formula, space group, system, functional, remark, result, lab value
rhombohedral Al₅P₂Sb₃, "R3m, #160", -, DFT-LDA, doubtful: it includes the strain energy of another functional's geometry, heat of formation -0.29 eV/atom, -
rhombohedral BaSbO₃, "R3̄, #148", "biaxial ε_∥ = -2.25%, (112̄0) plane", evGW@r2SCAN, -, theoretical band gap E_g 1.92 eV, "unstrained BaSbO3 (breathing-distorted cubic perovskite, Fm-3m): smallest direct gap 2.54 eV (powder, 300 K, diffuse reflectance spectroscopy)"
trigonal Zn₂SrBaGe₂, "P3̄m1, #164", -, r2SCAN meta-GGA, -, "density of states N(E) averaged over approximately E_F ± 0.2 eV 0.191 states/eV per atom; intraband plasma frequency ω_p (isotropic average) 1.738 eV; ħω_p,ab 2.025 eV; orientation-averaged ρλ product 75.91 10⁻¹⁶ Ω m²; in-plane ρ_0 × λ (⊥ c) 59.27 10⁻¹⁶ Ω m²", -
hexagonal La₃Ca, "P6̄m2, #187", -, DFT (PBEsol), -, minimum optical phonon frequency ω_min at the Γ point (imaginary modes negative) 23.93 1/cm, -
NaAg3HfS4, P-43m, -, r2SCAN meta-GGA, -, average high-frequency dielectric constant 4.634; orientationally averaged refractive index in the long-wavelength limit 2.153; n_e − n_o 0.000, -
RhCu3, Pmm2, -, rMS-RPBEl, -, theoretical band gap E_g 0.00 eV, -
CaAgO2, P4/mmm, on the lattice of SrAgO2, DFT (PBEsol), -, minimum optical phonon frequency ω_min at the Γ point (imaginary modes negative) -118.6 1/cm, -
Hf3PbO8, Immm, -, PBEsol0, -, atomic volume 12.6 A^3/atom, -
monoclinic Ti₂CaO₅, "C2, #5", -, DFT (PBEsol), without LO-TO splitting, highest Γ-point phonon frequency 834 1/cm, -
trigonal Sr₂BaAs₂, "P3̄m1, #164", -, r2SCAN0, doubtful: the cell and its end members may not have kept one structure, excess enthalpy over a mechanical mixture of P3̄m1 Sr₃As₂ and P3̄m1 Ba₃As₂ -34.50 meV atom⁻¹, -
triclinic AlAgP₂Se₅S, "P1, #1", -, HSE06+D3, -, theoretical band gap E_g 2.33 eV, -
rhombohedral SnLa₂MgO₆, "R3̄, #148", [0001] axis strained uniaxially by +2.4%, optPBE-vdW, -, atomic volume 13.5 A^3/atom, -